First-principles data

Calculations on a two-dimensional structure of GaInSe$_{2}$ (P6$_{3}$mc) (1-layer-thick film) with HSE06@PBE yield a calculated bandgap energy of 2.35 eV.
With DFT-LDA, we obtain for a film, in (110) orientation, of Cu (≈9 Å thick, Cu → Au substitution at the outermost Cu sites) a calculated bandgap energy of 0.00 eV.
With revPBE, we obtain for ZnMgO$_{2}$(110) (P4/mmm) (4.2 Å thick film) a calculated bandgap energy of 1.52 eV. Measurements on Mg0.5Zn0.5O (alloy) find a band gap of 4.5 eV (film, metastable solid solution).
With HSE06@PBE, we obtain for fluorite-type SrCl$_{2}$(111) (12.0 Å thick film) a calculated bandgap energy of 6.60 eV. In the lab, bulk SrCl2 (Fm-3m) shows a band gap of 7.5 eV (Cl K and L2).
Calculations on ZnMnCdTe$_{3}$ (Imm2) with DFT-LDA yield a calculated bandgap energy of 0.23 eV.
With HSE06@PBE, we obtain for wurtzite CdTe(10-10) (16.2 Å thick film) a calculated bandgap energy of 1.70 eV. Measurements on CdTe (P63mc) find a band gap of 1.47 eV (film, UV-Vis absorption).
Calculations on a (001) film of SrS (about 9 Å thick, with Ba for the outermost Sr) with hybrid DFT (HSE06) yield a calculated bandgap energy of 2.86 eV.
With DFT-LDA, we obtain for a two-dimensional structure of SnHf$_{3}$Se$_{8}$ (P-3m1) (1-layer-thick film) a calculated bandgap energy of 0.00 eV.
Calculations on a film, in (001) orientation, of In (≈14 Å thick, In → Au substitution at the outermost In sites) with DFT (PBEsol) yield a calculated bandgap energy of 0.00 eV.
With HSE06@PBE, we obtain for the (11-20) surface of hexagonal Y2O2S (P-3m1) (3.8 Å film) a calculated bandgap energy of 3.86 eV. Experimentally, bulk Y2O2S (P-3m1) has a band gap of 4.6 eV.
With DFT (PBE), we obtain for alpha-GeTe(11-20) (8.4 Å thick film) a calculated bandgap energy of 0.69 eV. In the lab, bulk GeTe (distorted rock salt, R3m) shows a band gap of 0.6 eV.
Calculations on the (10-10) surface of 4H-Ge (P63/mmc) (10.4 Å film, hydrogen-capped) with hybrid DFT (HSE06) yield a calculated bandgap energy of 1.39 eV.